[G₀W₀@PBE] KAg₂PS₄ [I-42m], at the r2SCAN geometry: calculated band gap = 2.23 eV; vs expt.: band gap 2.92 eV (powder, optical absorption edge)
[G₀W₀@HSE06] NaGe₃P₃ [Pmc2₁], at the r2SCAN geometry: calculated band gap = 2.18 eV; vs expt.: band gap 2.06 eV (powder, diffuse reflectance)
[BLYP] vacancy-ordered double perovskite cesium hexaiodostannate(IV): calculated band gap = 0.27 eV
[r2SCAN0] nickel sulphate (NiSO₄) [Cmcm]: calculated band gap = 6.94 eV